First-principles data

SrPbGeO4 in P212121, fluorine atom occupying an oxygen lattice site (site 1 of 4), sublattice concentration 1/16 / DFT-PBE / calculated largest gap near EF: 1.427 eV / calculated E_gap (HOMO-LUMO): 0.000 eV
MoAg(010) in P21/m, d_slab = 8.2 Å / DFT-PBE / work function: 4.46 eV
rock-salt HfC(110) in Fm-3m, d_slab = 9.9 Å / DFT-PBE / E_surf: 3.56 J m⁻²; vs experiment: HfC (phase not stated): mean surface energy 2.13 J/m² (1723 K, multiphase equilibrium)
TiAl4(11-20) in R-3m, d_slab = 7.3 Å / EAM (force field) / E_surf: 0.99 J m⁻²
chalcopyrite MgSiN2 in I-42d, neutral Si-on-N antisite, 32-atom cell, from the pure elements / DFT (LDA) (remark: doubtful: it includes the strain energy of another functional's geometry) / formation energy E_f: 8.19 eV
CsSnICl2 in P4/mmm / DFT-PBEsol / heat of formation: -1.34 eV per atom
In2GaP3(100) in I-4m2, d_slab = 4.1 Å / HSE06@PBE / ionization potential (IP): 5.80 eV
In3AsSbP in Cmc21 / DFT (r2SCAN) (remark: doubtful: it includes the strain energy of another functional's geometry) / energy of mixing ΔE_mix (reference states: In3AsSb2 and In3AsP2, both in space group Cmc21): 14.23 meV per atom
RuCo5(100) in C2/m, d_slab = 18.3 Å / DFT-PBEsol / E_surf: 2.60 J m⁻²
KH in Fm-3m, (001) surface, 16.8 Å film / hybrid DFT (HSE06) (remark: doubtful: the cell, or its vacuum, may be too small for this result) / electron affinity: 0.77 eV
InAl2P3 in P3m1, (11-20) surface, 6.0 Å film / DFT (r2SCAN) / electron affinity: 4.84 eV
HgZnSSe(11-20) in P3m1, d_slab = 4.1 Å / HSE06@PBE / electron affinity: 3.63 eV
ordered Zr0.25Ti0.75Si2 in Cm, neutral vacant silicon site (site 4 of 6), 24-atom host supercell / DFT (r2SCAN) / mean density of states in a window of roughly ±0.4 eV centred on EF: 0.313 states/eV per atom
Mg3CdH6F2 in Amm2 / DFT-PBEsol / conduction-band effective mass: 0.50 m0
InAlNSb in R3m / PBE+D3(BJ) (remark: doubtful) / ⟨vF⟩: 4.397 10⁵ m/s
WSTe in R3m, 2D sheet, 2-layer / PBE+D3(BJ) / nearest-neighbor distance averaged over all atoms: 2.523 angstrom / z_max − z_min of the atomic positions: 9.829 angstrom / average layer spacing d_avg: 6.423 angstrom
2H-MoTe2 in P63/mmc, 2D sheet, 1 monolayer / DFT (LDA) / electron affinity: 3.90 eV; vs experiment: MoTe2 (P63/mmc): electron affinity 4.14 eV (film, 5.6 nm, UPS valence edge combined with the Tauc gap)
SiC7 in P-42m, neutral vacant silicon site, 32-atom supercell at +0.8% (001) epitaxial strain / DFT-PBE / average outward movement of the atoms coordinating the defect site: -0.028 angstrom / displacement d_max of the most displaced host atom: 0.059 angstrom
ordered MgS0.5Se0.5 in R-3m / DFT-PBEsol / mean atomic volume: 18.8 Å3/atom
AgAl in R-3m, (11-20) surface, 5.8 Å film / DFT-PBE (remark: doubtful: it includes the strain energy of another functional's geometry) / E_surf: 0.79 J m⁻²
La2Ti2O7 pyrochlore / DFT-PBE / unit cell dimension a: 10.48 angstrom
1T-HfS2 in P-3m1, 2D sheet, 1 monolayer / r2SCAN+D3(BJ) / calculated direct gap Eg,dir: 2.437 eV
Ti2CN(11-20) in R-3m, d_slab = 6.0 Å / DFT (r2SCAN) / work function: 3.51 eV
V2H in C2/m, chromium atom occupying a vanadium lattice site, sublattice concentration 1/24 / DFT-PBE / mean density of states in a window of roughly ±0.4 eV centred on EF: 0.669 states/eV per atom
ordered Ga0.4Al0.6As in R3m / LAK / calculated band gap: 1.76 eV
TiRuO4(010) in Cmmm, d_slab = 13.3 Å / DFT-PBE / net spin moment: 0.22 μB/atom
Mg4Zn3O7(100) in C2/m, d_slab = 9.5 Å / MACE-MPA-0 (machine-learned potential) / E_surf: 1.11 J m⁻²
ScSnGeSbSe5 in P3m1 / DFT (r2SCAN) (remark: doubtful: it includes the strain energy of another functional's geometry) / heat of formation: -0.70 eV per atom
Nb2CN in R-3m / DFT-PBEsol / mean density of states in a window of roughly ±0.2 eV centred on EF: 0.314 states/eV per atom / ⟨vF⟩: 7.263 10⁵ m/s
B1 MgS(001), d_slab = 15.5 Å / DFT-PBEsol / electron affinity: 2.72 eV
Pd4Se(001) in P-421c, d_slab = 5.6 Å / DFT-PBEsol / E_surf: 1.26 J m⁻²
TiPtSSe3 in P3m1 / rev-vdW-DF2 / mean density of states in a window of roughly ±0.4 eV centred on EF: 0.335 states/eV per atom